Computed values

Formula, Space group, System, Theory, Remark, Result, measured
Pt1 Rh1 V2, "Cmmm, orthorhombic", -, MACE-MPA-0 (machine-learned potential), -, shear modulus (Hill average) 111.4 GPa; Young's modulus (Hill average) 287.5 GPa; Poisson's ratio (Hill average) 0.291; longitudinal speed of sound in a polycrystal 5.638 km/s; transverse speed of sound in a polycrystal 3.062 km/s; elastic Debye temperature 422.3 K, -
Cr1 Mn1 V2, "P4/mmm, tetragonal", -, MS-B86bl, -, volume 12 Å³ per atom, -
Co7Pb, I4/mmm, -, DFT (r2SCAN), doubtful, shear modulus (Hill average) 70.07 GPa; Young's modulus (Hill average) 182.6 GPa; elastic constant C11 212.8 GPa; elastic constant C12 122.8 GPa; elastic constant C13 130.7 GPa; elastic constant C33 197.4 GPa, -
Mo3S2Te4, P3m1, at 1.5 GPa, optPBE-vdW, -, calculated band gap 0.0 eV, -
Cr1 Cu2 Se4 Si1, "Pmn21, orthorhombic", +1.2% biaxial strain parallel to (100), DFT (PBEsol), -, calculated band gap 0.0 eV, -
Cd1 Se3 Zn2, "P3m1, trigonal", -, DFT-LDA, doubtful: it includes the strain energy of another functional's geometry, energy of formation -0.6 eV per atom, -
Pb4 S7 Sn3, "Imm2, orthorhombic", -, hybrid DFT (HSE06), -, calculated smallest direct gap 0.230 eV, -
orthoenstatite MgSiO3, -, -, SOGGA, -, mean electronic relative permittivity 2.907; long-wavelength refractive index (mean over directions) 1.705, "electronic permittivity 2.76 (along a, 60 K, polarised infrared reflectance), refractive index 1.659 (enstatite, at 589 nm, mean index)"
Cu1 Ga1 Sr1, "P63/mmc, hexagonal", -, hybrid DFT (HSE06), -, energy of formation -0.2 eV per atom, -
Ir3 Pd1 Sc2 Si4, "P-4m2, tetragonal", -, DFT (r2SCAN), -, elastic constant C33 291.0 GPa; elastic constant C44 55.47 GPa; Poisson's ratio (Hill average) 0.362; longitudinal speed of sound in a polycrystal 5.331 km/s; transverse speed of sound in a polycrystal 2.481 km/s; elastic Debye temperature 330.9 K, -
Ge1 I4 Li2, "I4/mmm, tetragonal", -, SCAN, -, calculated smallest direct gap 0.943 eV, -
Pd5Ni, C2/m, -, DFT (r2SCAN), -, density of states within about 0.2 eV of the Fermi level 1.219 states/eV per atom; spin polarisation near the Fermi level -73.85 %; largest spin moment on one atom 1.111 μB, -
Fe1 Ga1 O4, "I41md, tetragonal", -0.8% biaxial strain parallel to (001), hybrid DFT (HSE06), -, calculated smallest direct gap 1.264 eV; largest spin moment on one atom 2.619 μB, -
Co1 Pd1 Ti2, "Pm, monoclinic", -, rMS-RPBEl, doubtful: it includes the strain energy of another functional's geometry, energy of formation -0.4 eV per atom, -
Fe1 Pt1 Si1, "P63/mmc, hexagonal", -, DFT (PBEsol), without LO-TO splitting, top optical phonon 344 cm⁻¹, -
Ba6 O8 Zr1, "Fm-3m, cubic", -, rigid-ion Morse (force field), -, shear modulus (Hill average) 31.79 GPa; Young's modulus (Hill average) 80.55 GPa; elastic constant C11 116.9 GPa; elastic constant C12 27.97 GPa; elastic constant C44 25.33 GPa; Poisson's ratio (Hill average) 0.267, -
Fe1 Ni3 Pd3 Pt1, "Pmm2, orthorhombic", -, EAM (force field), -, lowest optical phonon at the zone centre (negative if imaginary) 100.1 cm⁻¹, -
In3 P2 Sb1, "P31m, trigonal", lattice parameters set to In3As2Sb values, DFT (r2SCAN), -, mean distance to the nearest neighbour 2.657 Å; mean distance from the P site to its 4 nearest neighbours 2.649 Å, -
B4 In1 N3 P2, "R3m, rhombohedral", -, PET-MAD-S 1.6 (machine-learned potential), -, lowest optical phonon at the zone centre (negative if imaginary) 90.63 cm⁻¹, -
CaZnO2, Pmmn, -, MS0, -, hole mass (harmonic mean over directions) 0.888 m_e, -
Hg1 Pb1 Se1, "P4/nmm, tetragonal", -, MGGAC, doubtful, reflectance at 589 nm 43.97 %; refractive index at 589 nm 3.925; extinction coefficient at 589 nm 1.941, -
Al1 B1 P1 Sb1, "Pm, monoclinic", "ε_biax = -3% in the (001) plane, all other strains zero", DFT (PBEsol), -, calculated band gap 0.0 eV, -
Y6WS12, R-3, -, hybrid DFT (HSE06), -, calculated band gap 1.3 eV, -
Ac2 H4 Se1, "R-3m, rhombohedral", -, DFT (r2SCAN), -, energy of formation -1.2 eV per atom, -